compound & symmetry & case & method & remark & result & expt. \\
\hline
Au3TeO3F3 & No. 146 & - & SevenNet-0 (machine-learned potential) & doubtful: it relaxed to a cell whose proportions differ from the given one's by over 8%; without LO-TO splitting & top zone-centre optical mode 484 cm⁻¹ & - \\
GeS2 & P3121 & - & rev-vdW-DF2 & - & cell volume per atom 22.8 Å³ per atom & GeS2 (I-42d): volume = 22.88 Å³/atom (diffraction) \\
BaSbAs & P21/m & -1% uniaxial strain along [001] & r²SCAN & - & a-axis length 4.681 Å; cell length b 4.338 Å; c lattice constant 9.858 Å; density ρ 5.655 g/cm3; average nearest-neighbor distance 2.955 Å; minimum first-shell coordination distance d_min of Sb 2.898 Å & - \\
Na2H4BO4Cl & No. 129 & - & GGA-PBEsol & - & formation energy from the elements -1.66 eV/atom & - \\
VTiPtSe6 & P3m1 & on the lattice of VSnPtSe6 & rev-vdW-DF2 & - & calculated VBM–CBM gap 0.00 eV & - \\
Y3ZnGa2 & No. 139 & biaxially strained by +3% in the (001) plane & DFT-LDA & - & density of states within about 0.4 eV of the Fermi energy 0.665 states/eV per atom & - \\
C7H5P & No. 7 & pressurized to 1 GPa & r2SCAN+D3(BJ) & - & cell volume per atom 10.8 Å³ per atom & - \\
RbFeGaF6 & P312 & +1.2% shear strain between [0001] and [1-100] & PBEsol+SOC & - & largest local magnetic moment (spin contribution) 3.648 μ_B; largest absolute orbital contribution to an atom's magnetic moment 0.023 μ_B & - \\
MoRh6Sn & No. 123 & (001)-plane biaxial strain: +2%, cell clamped out of plane & MGGAC & - & density of states within about 0.2 eV of the Fermi energy 0.627 states/eV per atom & - \\
SrAuSn2 & Cmcm & - & r²SCAN & - & distance from gold to the furthest atom in its first coordination sphere 2.839 Å & - \\
MnFe3PtNi & No. 6 & - & MACE-MPA-0 (machine-learned potential) & - & formation energy from the elements 0.00 eV/atom & - \\
AgCu2S2O10 & No. 12 & ε_[010] = -2%, uniaxial & r²SCAN & - & reflectance at 589 nm 12.50 %; optical constant n at 589 nm 1.093; imaginary refractive index (589 nm) 0.785; optical constant n at 193 nm 1.773; imaginary refractive index (193 nm) 0.115 & - \\
L10 CoPt & - & - & PBEsol+SOC & - & density of states within about 0.2 eV of the Fermi energy 1.149 states/eV per atom; largest local magnetic moment (spin contribution) 1.792 μ_B; largest absolute orbital contribution to an atom's magnetic moment 0.088 μ_B & ordered moment = 1.7 μB (for Co, on a powder) \\
MgLaAgPb2 & No. 119 & - & r²SCAN & - & calculated VBM–CBM gap 0.00 eV & - \\
Rh3AgCu2Al2 & No. 47 & - & r²SCAN & - & a-axis length 4.153 Å; cell length b 4.254 Å; c lattice constant 6.053 Å; density ρ 9.279 g/cm3; average nearest-neighbor distance 2.551 Å; minimum first-shell coordination distance d_min of Rh 2.520 Å & - \\
MgCdHg2Se4 & No. 99 & - & PET-MAD-S 1.6 (machine-learned potential) & - & arithmetic mean of the Voigt and Reuss shear moduli 26.46 GPa; VRH Young's modulus 69.14 GPa; elastic constant C11 111.6 GPa; elastic constant C12 50.68 GPa; elastic constant C13 39.08 GPa; elastic constant C33 72.08 GPa & - \\